Computed values

| crystal | space group | system | lab value | functional | remark | result |
|---|---|---|---|---|---|---|
| Mn3S4 | #227 | - | - | PET-OMat-S (machine-learned potential) | not the ground state; without LO-TO splitting | ω_max(Γ) 334 cm^-1 |
| AlCl3 | C2/m | - | refractive index = 1.56 (at 589 nm) | DFT (LDA) | - | mean electronic dielectric constant ε∞ 3.203; orientationally averaged refractive index in the long-wavelength limit 1.790 |
| TiCoBi | F-43m | - | - | PET-OMat-S (machine-learned potential) | - | G_VRH 58.12 GPa; Young's modulus (Voigt–Reuss–Hill average) 151.0 GPa; elastic stiffness c11 230.2 GPa; elastic stiffness c12 72.27 GPa; elastic stiffness c44 47.26 GPa; Voigt-Reuss-Hill Poisson ratio ν_VRH 0.299 |
| V4Ni4PbSi3 | P-43m | - | - | MACE-MPA-0 (machine-learned potential) | - | atomic volume 14.8 Å^3/atom |
| rocksalt silver monochloride | #225 | - | band gap = 3.0 eV | GW (G₀W₀@PBE) | - | calculated band gap 2.31 eV |
| ordered In0.5Al0.5Bi | #216 | on the lattice of InAlSb2 | - | DFT-PBEsol | - | mean nearest-neighbour distance 2.717 Å; average nearest-neighbor distance at the 4-coordinate Bi site 2.748 Å |
| Nb4C3N | #187 | - | - | DFT-PBE | - | atomic volume 11.4 Å^3/atom |
| RbCd2AsS | I-4m2 | - | - | PET-MAD-S 1.6 (machine-learned potential) | - | atomic volume 31.8 Å^3/atom |